{"compound": "yttrium oxyiodide (YOI)", "space_group": "R3̄m", "method": "HSE06+D3", "calculated least direct gap [eV]": 3.32, "density [g/cm³]": 5.74, "energy above competing phases [meV/atom]": 77}
{"compound": "RbTl₂TaS₄", "space_group": "I4̄2m", "method": "HSE06 hybrid DFT", "calculated least direct gap [eV]": 3.60}
{"compound": "LuCuSe₂", "space_group": "P3m1", "method": "HSE06 hybrid DFT", "calculated least direct gap [eV]": 2.46}
{"compound": "iron dioxide (FeO₂)", "space_group": "I4̄2d", "method": "HSE06 hybrid DFT", "calculated least direct gap [eV]": 1.64, "density [g/cm³]": 3.18}
{"compound": "potassium tetrachloromanganate(II) (K₂MnCl₄)", "space_group": "I4̄2m", "method": "r2SCAN+U", "calculated least direct gap [eV]": 4.51}
{"compound": "K₄MgSb₂", "space_group": "R3̄m", "method": "HSE06 hybrid DFT", "calculated least direct gap [eV]": 1.22, "density [g/cm³]": 2.19}
{"compound": "2H-molybdenum ditelluride", "space_group": "P6₃/mmc", "method": "HSE06 hybrid DFT", "calculated least direct gap [eV]": 1.44, "expt.": "smallest direct gap 1.06 eV (spectroscopic ellipsometry)"}
{"compound": "KNb(CN)₃", "space_group": "P3̄m1", "method": "r2SCAN meta-GGA", "calculated least direct gap [eV]": 0.26}
{"compound": "CrO(OH)", "space_group": "Cmc21", "method": "r2SCAN+U+rVV10", "calculated least direct gap [eV]": 2.64}
{"compound": "Cs₂Pb₃F₁₄", "space_group": "C2/m", "method": "r2SCAN meta-GGA", "calculated least direct gap [eV]": 3.34}
{"compound": "MnTiBr₅", "space_group": "C2/m", "method": "r2SCAN+U+rVV10", "calculated least direct gap [eV]": 1.51}
{"compound": "Ba2LaGaTe5", "space_group": "Cmc21", "method": "HSE06 hybrid DFT", "calculated least direct gap [eV]": 1.03}
{"compound": "CsTmS₂", "space_group": "R3̄m", "method": "HSE06 hybrid DFT", "remark": "4f levels left out", "calculated least direct gap [eV]": 3.61}
{"compound": "LiAgV₂O₆", "space_group": "C2", "system": "spin-restricted", "method": "r2SCAN meta-GGA", "calculated least direct gap [eV]": 2.05}
{"compound": "Mg₈Mn₃O₁₁", "space_group": "R3̄m", "method": "r2SCAN+U", "calculated least direct gap [eV]": 3.27}
{"compound": "anti-Ruddlesden–Popper Ba₄As₂O", "space_group": "I4/mmm", "method": "HSE06 hybrid DFT", "calculated least direct gap [eV]": 1.24}
{"compound": "copper(I) chloride (CuCl)", "space_group": "Cmme", "method": "HSE06 hybrid DFT", "calculated least direct gap [eV]": 3.79, "expt.": "CuCl (F-43m): band gap 3.4 eV (direct)"}
{"compound": "La2CdO2Se2", "space_group": "P42/nmc", "method": "HSE06 hybrid DFT", "calculated least direct gap [eV]": 3.10, "expt.": "band gap 3.3 eV (tetragonal, approximate)"}
{"compound": "Co3Fe2Cl12", "space_group": "P-31m", "method": "r2SCAN+U", "calculated least direct gap [eV]": 1.91}
{"compound": "YBiV₂O₈", "space_group": "I4̄", "method": "HSE06 hybrid DFT", "calculated least direct gap [eV]": 3.76, "expt.": "Bi0.5Y0.5VO4 (alloy, I41/amd): band gap 2.7 eV (diffuse reflectance onset)"}
{"compound": "MgMnO₃", "space_group": "R3c", "method": "r2SCAN+U", "calculated least direct gap [eV]": 1.37}
{"compound": "CuMg2InSe4", "space_group": "Pmn21", "method": "HSE06 hybrid DFT", "calculated least direct gap [eV]": 1.89}
{"compound": "Na₂AgCl₃", "space_group": "P3̄m1", "method": "HSE06 hybrid DFT", "calculated least direct gap [eV]": 3.63}
{"compound": "bismuth selenoiodide (BiSeI)", "space_group": "Pnma", "method": "HSE06 hybrid DFT", "calculated least direct gap [eV]": 2.22, "expt.": "BiSeI (Pnma): smallest direct gap 1.39 eV (film, room-temperature photoluminescence peak)"}